DFT results

Calculations on PtPd2Co2 (I4mm) with PET-OMat-S (machine-learned potential) (remark: without LO-TO splitting) yield a highest phonon wavenumber at q = 0 (without LO–TO splitting) of 233 cm-1. With PET-OMat-S (machine-learned potential), we obtain for RhCa2 (I4/mcm) (remark: without LO-TO splitting) a highest phonon wavenumber at q = 0 (without LO–TO splitting) of 211 cm-1. With PET-OMat-S (machine-learned potential), we obtain for Zr2Ru3CoSi2Ge (Amm2) (remark: without LO-TO splitting) a highest phonon wavenumber at q = 0 (without LO–TO splitting) of 412 cm-1. Calculations on H3Te2 (P1) with r2SCAN+D3(BJ) (remark: without LO-TO splitting) yield a highest phonon wavenumber at q = 0 (without LO–TO splitting) of 2097 cm-1. Calculations on Cl (Cmce) (at 1.5 GPa) with HSE06+D3 (remark: without LO-TO splitting) yield a highest phonon wavenumber at q = 0 (without LO–TO splitting) of 554 cm-1. As measured, Cl (Cmce) at ambient pressure has a highest zone-centre phonon of 539 cm⁻¹ (Raman spectroscopy). With PET-OMat-S (machine-learned potential), we obtain for PbPd7P2 (I4/mmm) (remark: without LO-TO splitting) a highest phonon wavenumber at q = 0 (without LO–TO splitting) of 302 cm-1. With r2SCAN+D3(BJ), we obtain for C7H4Cl2O (P21) (at 2 GPa) (remark: without LO-TO splitting) a highest phonon wavenumber at q = 0 (without LO–TO splitting) of 3229 cm-1. Calculations on Sc4C3P (R-3m) with PET-OMat-S (machine-learned potential) (remark: without LO-TO splitting) yield a highest phonon wavenumber at q = 0 (without LO–TO splitting) of 518 cm-1. With DFT-r2SCAN, we obtain for ZrMo2 (Fd-3m) (on the lattice of ZrCo2) (remark: without LO-TO splitting) a highest phonon wavenumber at q = 0 (without LO–TO splitting) of 554 cm-1. With AM05, we obtain for InBr (Cmcm) (-4.5% biaxial strain in the (010) plane) (remark: without LO-TO splitting) a highest phonon wavenumber at q = 0 (without LO–TO splitting) of 84 cm-1. With DFT-PBEsol, we obtain for Pb3CdSe4 (I-42m) (remark: without LO-TO splitting) a highest phonon wavenumber at q = 0 (without LO–TO splitting) of 155 cm-1. Calculations on GaMnTa (I4mm) with MACE-MPA-0 (machine-learned potential) (remark: doubtful: it relaxed to a cell whose proportions differ from the given one's by over 8%; without LO-TO splitting) yield a highest phonon wavenumber at q = 0 (without LO–TO splitting) of 180 cm-1. With SevenNet-l3i5 (machine-learned potential), we obtain for ordered Mg0.5Zn0.5S0.75Te0.25 (R3m) (remark: without LO-TO splitting) a highest phonon wavenumber at q = 0 (without LO–TO splitting) of 353 cm-1. Calculations on AuCu2Te6 (P-31m) with DFT-HSE06 (remark: without LO-TO splitting) yield a highest phonon wavenumber at q = 0 (without LO–TO splitting) of 161 cm-1. Calculations on PtFe2Co3 (P3m1) with DFT-PBEsol (remark: without LO-TO splitting) yield a highest phonon wavenumber at q = 0 (without LO–TO splitting) of 299 cm-1. Calculations on C13H17F2N5O2Pt (P-1) with rVV10 (remark: without LO-TO splitting) yield a highest phonon wavenumber at q = 0 (without LO–TO splitting) of 3216 cm-1. Calculations on Al3ZnPt4Y2 (P-4m2) with SevenNet-0 (machine-learned potential) (remark: without LO-TO splitting) yield a highest phonon wavenumber at q = 0 (without LO–TO splitting) of 367 cm-1. With DFT-PBEsol, we obtain for Al2Ga2NSb3 (C2) (remark: without LO-TO splitting) a highest phonon wavenumber at q = 0 (without LO–TO splitting) of 625 cm-1. Calculations on ordered Ta0.5Nb0.5W (Fm-3m) with DFT-PBEsol (remark: without LO-TO splitting) yield a highest phonon wavenumber at q = 0 (without LO–TO splitting) of 236 cm-1. Calculations on PbH3BrClF (Pnma) with r2SCAN+D3(BJ) (remark: without LO-TO splitting) yield a highest phonon wavenumber at q = 0 (without LO–TO splitting) of 1928 cm-1. With PET-MAD-S 1.6 (machine-learned potential), we obtain for Li2IrMg (I4/mmm) (remark: without LO-TO splitting) a highest phonon wavenumber at q = 0 (without LO–TO splitting) of 467 cm-1. With MACE-MPA-0+D3(BJ) (machine-learned potential), we obtain for C4H6N4O4 (R-3) (at 4 GPa) (remark: without LO-TO splitting) a highest phonon wavenumber at q = 0 (without LO–TO splitting) of 3401 cm-1. Calculations on ordered Cd0.5Hg0.5S0.25Se0.75 (P3m1) with DFT-r2SCAN (remark: without LO-TO splitting) yield a highest phonon wavenumber at q = 0 (without LO–TO splitting) of 264 cm-1. With rVV10, we obtain for naphthalene (C10H8) (remark: without LO-TO splitting) a highest phonon wavenumber at q = 0 (without LO–TO splitting) of 3108 cm-1. With PBEsol+SOC, we obtain for Pt3Ta (Fm-3m) (remark: without LO-TO splitting) a highest phonon wavenumber at q = 0 (without LO–TO splitting) of 158 cm-1. Calculations on ordered Sc0.4In0.4Ga0.2N (R-3m) with PBEsol0 (remark: without LO-TO splitting) yield a highest phonon wavenumber at q = 0 (without LO–TO splitting) of 681 cm-1. With PET-OMat-S (machine-learned potential), we obtain for Sn2Cr (P6222) (remark: without LO-TO splitting) a highest phonon wavenumber at q = 0 (without LO–TO splitting) of 146 cm-1. Calculations on BeNaAs (P63/mmc) with DFT-r2SCAN (remark: without LO-TO splitting) yield a highest phonon wavenumber at q = 0 (without LO–TO splitting) of 582 cm-1. Calculations on C9H11NO3 (P1) with rVV10 (remark: without LO-TO splitting) yield a highest phonon wavenumber at q = 0 (without LO–TO splitting) of 3272 cm-1. Calculations on Rb3K2AgSb2 (R-3m) with PET-OMAD-S (machine-learned potential) (remark: without LO-TO splitting) yield a highest phonon wavenumber at q = 0 (without LO–TO splitting) of 181 cm-1. With SevenNet-0 (machine-learned potential), we obtain for ZnCr3 (Cmmm) (remark: without LO-TO splitting) a highest phonon wavenumber at q = 0 (without LO–TO splitting) of 326 cm-1. Calculations on Sr2GaTaO6 (I4/m) with DFT-PBEsol (remark: without LO-TO splitting) yield a highest phonon wavenumber at q = 0 (without LO–TO splitting) of 836 cm-1.